Simulation summary

1. HfZr3S8 (space group I-42m): PBE calculated band gap E_g 0.96 eV
2. tantalum arsenide (space group P63mc): LAK DOS within ~0.2 eV of E_F 1.105 states/eV per atom, average electron speed at the Fermi level 4.168 10⁵ m/s
3. Na2SiO3 (space group Cmc21), -1% biaxial strain in the (010) plane: r2SCAN+D4 (remark: doubtful) direction-averaged hole mass m_h (harmonic mean) 3.275 m_e
4. r-boron nitride (space group R3m): GFN1-xTB (tight binding) modulus of rigidity (Hill average) 78.85 GPa, Young's modulus E in the Hill approximation 195.7 GPa, elastic constant C11 838.8 GPa, elastic constant C12 238.8 GPa, elastic constant C13 1.22 GPa [experimental value: BN (hexagonal, P63/mmc): Young's modulus = 85.495 GPa (ceramic, 298 K, hot-pressed, parallel to pressing); BN (zincblende, F-43m): shear modulus = 410 GPa (ceramic, resonance ultrasound spectroscopy with micromechanics correction)]
5. SrAl2HfO6 (space group Imm2): LDA E_f -3.68 eV atom⁻¹
6. ordered Ta0.5Nb0.5As (space group R-3m): r2SCAN lattice parameter a 3.702 Å, unit-cell parameter c 18.31 Å, density 9.711 g cm⁻³, average nearest-neighbor distance 2.621 Å
7. Al3P2As (space group P3m1), -3.6% biaxial strain parallel to (0001): PBEsol lattice parameter a 3.776 Å, unit-cell parameter c 9.797 Å, density 2.989 g cm⁻³, average nearest-neighbor distance 2.347 Å, shortest As–neighbor distance in the first coordination shell 2.380 Å, maximum first-shell As–neighbour separation r_max 2.442 Å
8. strontium titanium tin oxide Sr2TiSnO6 (space group I4/m), uniaxially strained by +2% along [001]: PET-OMAD-S (machine-learned potential) average volume per atom 12.6 Å³/atom
9. ordered Sn0.125Si0.875 (space group Pm): GFN1-xTB (tight binding) (remark: without LO-TO splitting) highest-frequency Γ mode without LO–TO splitting 467 cm-1
10. ScAl intermetallic (space group Fd-3m): PET-OMat-S (machine-learned potential) average volume per atom 19.6 Å³/atom
11. VSnS2Se2 (space group P3m1): PBE+D3(BJ) DOS within ~0.2 eV of E_F 0.374 states/eV per atom, spin polarisation of the electronic states near the Fermi level 76.43 %, largest local magnetic moment (spin contribution) 1.191 Bohr magnetons
12. TiTaMo4 intermetallic (space group P2/m), +1.5% biaxial strain parallel to (001): PET-OMAD-S (machine-learned potential) average volume per atom 15.9 Å³/atom
13. gold tin antimonide AuSn8Sb (space group C222): PBEsol average volume per atom 26.7 Å³/atom
14. lithium cobalt oxide LiCo3O6 (space group C2/m), +1% biaxial strain parallel to (001): vdW-DF-C09 calculated band gap E_g 0.00 eV
15. Na4ZrCO6 (space group C2), (010) in-plane biaxial strain of +3%, no out-of-plane cell relaxation: PBE conduction-band effective mass 0.59 m_e
16. 2H-MoSSe (space group P63mc): GFN1-xTB (tight binding) (remark: doubtful: it relaxed to a cell whose proportions differ from the given one's by over 8%) calculated band gap E_g 1.07 eV [experimental value: MoSSe (P3m1): band gap = 1.96 eV (film, 1 layer, 13 K, scanning tunnelling spectroscopy)]